DFT results

| Formula | Space group | System | Method | Remark | Result | observed |
|---|---|---|---|---|---|---|
| HfTiSi2 | Pmc2_1, No. 26 | - | PBE | - | mean atomic volume 16.1 A^3/atom | - |
| Ge2N2O | Cmc2_1, No. 36 | - | SevenNet-0 (machine-learned potential) | - | mean atomic volume 14.3 A^3/atom | volume 13.68 Å³/atom (diffraction) |
| KO3Cl phase II | - | (11-20) surface, 17.1 Å film | LDA | doubtful: it includes the strain energy of another functional's geometry | surface energy σ 0.37 J/m^2 | - |
| rock-salt GaAs | Fm-3m | - | PET-OMat-S (machine-learned potential) | - | G_VRH 19.54 GPa; polycrystalline Young's modulus (Hill) 52.86 GPa; elastic constant C11 137.3 GPa; elastic constant C12 20.78 GPa; elastic constant C44 7.39 GPa; polycrystalline Poisson's ratio ν (Hill average) 0.352 | GaAs (F-43m): shear modulus 47 GPa (polycrystal, 298 K), Poisson's ratio 0.24; GaAs (zincblende, F-43m): Young's modulus 120.4 GPa (isotropic polycrystal average) |
| BiSbSeTe2 | R3m, No. 160 | two-dimensional structure, 2 layers | PBE+D3(BJ) | - | ⟨dNN⟩ 3.014 Å; vertical height h between the lowest and highest atoms 17.05 Å; average layer spacing d_avg 9.897 Å | - |
| Ti3SnO8 | P3m1, No. 156 | - | PBEsol | - | mean atomic volume 25.4 A^3/atom | - |
| 2H-aluminum phosphide | - | (10-10) surface, 6.7 Å film | AM05 | doubtful: it includes the strain energy of another functional's geometry | surface energy σ 0.84 J/m^2 | - |
| Cd3ZnSe4 | Cm, No. 8 | (010) surface, 4.2 Å film | HSE06@PBE | - | calculated E_gap 3.12 eV | - |
| Cu2Al3 | P-3m1 | - | PBE | - | DOS near EF (about ±0.4 eV) 0.282 states/eV per atom | - |
| C54-titanium disilicide | - | (001) surface, 8.5 Å film | LDA | - | work function Φ 3.93 eV | TiSi2 (Fddd): work function 3.95 eV |
| BeZn3S3Se | P3m1, No. 156 | neutral Se-on-S antisite defect (site 2 of 3), 32-atom cell | PBEsol | - | calculated maximum bandgap in the neighbourhood of the Fermi energy 1.979 eV; calculated HOMO-LUMO energy gap ΔEHL 1.979 eV | - |
| titanium dioxide (TiO2) | Pnma, No. 62 | - | rigid-ion Morse (force field) | doubtful | mean atomic volume 16.6 A^3/atom | TiO2 (P42/mnm): volume 10.41 Å³/atom (diffraction) |